r2SCANh predicts that RaCa7W8O32 (P1) has a magnetic moment per atom of 0.00 μ_B/atom.
r2SCAN+rVV10 predicts that Cu2Cd2Zn5GeS10 (No. 5) has a magnetic moment per atom of 0.00 μ_B/atom.
r2SCAN gives Tl6AgBa14F46 (No. 147) a magnetic moment per atom of 0.00 μ_B/atom.
r2SCAN+U predicts that Cu3Ta4O12 (Im-3) has a modulus of rigidity of 100 GPa and a modulus of elasticity in tension of 261 GPa.
r2SCAN predicts that NaLi4Mg4Zn5BeAl5Te20 (No. 82) has a calculated band gap of 2.44 eV.
Experiment gives WO3 (P21/c) a volume of 13.24 Å³/atom (diffraction). r2SCAN predicts that WO3 (tungsten trioxide) (No. 19) has a volume per atom of 16.9 A^3/atom.
r2SCAN predicts that the (112) surface of OsPt3Si2 (No. 115) has a surface energy per unit area of 1.98 J m⁻².
r2SCAN+U predicts that Au4MoO5 (No. 82) has a bulk elastic modulus of 20 GPa.
r2SCAN predicts that the (011) surface of Mn3NiSb3 (No. 62) has a work function φ of 4.31 eV.
r2SCAN predicts that Li2Pt2Ga3Si (No. 115) has a ρ_calc of 9.55 g/cm³, an energy relative to the most stable decomposition products of 72 meV/atom, a cohesive energy (E_coh) of 4.04 eV/atom and a Fermi-level density of states of 0.17 per eV per atom.
r2SCAN predicts that a neutral N-site vacancy in Zr6C5N (No. 12) (N-rich) has a defect formation enthalpy ΔH_f of 3.53 eV.
r2SCAN gives Ag2Si2O5 (No. 37) a calculated band gap of 1.55 eV.
r2SCAN gives the (10-11) surface of Mg4Zn7Al10 (P-3) a surface energy per unit area of 0.88 J m⁻².
r2SCAN predicts that Ti2Al5Ge (No. 115) has a volume per atom of 15.5 A^3/atom.
r2SCAN gives Ca3Y2GeS4 (No. 8) a volume per atom of 23.4 A^3/atom.
r2SCAN predicts that Hg3Ga2S6 (No. 4) (no spin) has an enthalpy of formation of -0.49 eV/atom.
r2SCAN+rVV10 predicts that the (101) surface of ZnAu2SiS4 (No. 112) has a surface energy per unit area of 0.35 J m⁻².
r2SCAN gives SnHPO3 (Cc) a ρ_calc of 3.66 g/cm³, an energy relative to the most stable decomposition products of 1 meV/atom and a cohesive energy (E_coh) of 4.55 eV/atom.
r2SCAN0 predicts that RbCa23Zr3TaO32 (No. 8) has a magnetic moment per atom of 0.00 μ_B/atom.
When CaC2 (tetragonal, I4/mmm) is measured, the density is 2.22 g/cm³ (298 K). r2SCAN+rVV10 gives CaC2 (calcium carbide) (No. 166) a ρ_calc of 2.57 g/cm³, an energy relative to the most stable decomposition products of 403 meV/atom, a cohesive energy (E_coh) of 5.72 eV/atom and a Fermi-level density of states of 0.22 per eV per atom.
r2SCAN predicts that CsNi3S4 (P6/mmm) has an enthalpy of formation of -0.71 eV/atom.
r2SCANh predicts that Ca2Be19N14 (No. 1) has a ρ_calc of 2.89 g/cm³ and an energy relative to the most stable decomposition products of 82 meV/atom.
r2SCAN+rVV10 predicts that a neutral S-site vacancy in Ir3OsSb3Te2S3 (No. 146) (S-rich) has a defect formation enthalpy ΔH_f of 4.05 eV.
As measured, KTa0.5Nb0.5O3 (alloy) has a band gap of 3.6 eV. HSE06 predicts that ordered KTa0.5Nb0.5O3 (No. 2) has a calculated min. direct gap of 5.44 eV and a calculated E_gap with SO coupling of 5.43 eV.
r2SCAN predicts that Mg7Ni3O10 (No. 43) has a magnetic moment per atom of 0.10 μ_B/atom.
r2SCAN+rVV10 gives Mg3Sn2B4 (No. 164) a volume per atom of 14.4 A^3/atom.
PET-MAD, on structures that it relaxed and DFT didn't gives the (010) surface of LaThNiN (No. 63) (remark: on the La side of (010), C next to La, H to La and Ni) a dissociative adsorption energy of CH4 with fragments on neighboring sites, relaxed and evaluated with a machine-learned potential of -0.72 eV.
r2SCAN predicts that the (0001) surface of PdTi8As4Te8 (No. 166) has a surface energy per unit area of 0.18 J m⁻².
r2SCAN+rVV10 gives Zn5P2Se2 (No. 115) a modulus of rigidity of 37 GPa and a modulus of elasticity in tension of 96 GPa.
Measurements on Ga2S3 (Cc) find a formation enthalpy of -122.8 kcal/mol (298 K). r2SCAN+rVV10 predicts that Ga2S3 (P-3c1) has an enthalpy of formation of -0.77 eV/atom.
r2SCAN predicts that ReSbO5 (No. 19) has a modulus of rigidity of 7 GPa and a modulus of elasticity in tension of 17 GPa.
r2SCAN+rVV10 predicts that the (001) surface of Hg5In2S8 (No. 119) has a valence band maximum below the vacuum level of 5.98 eV.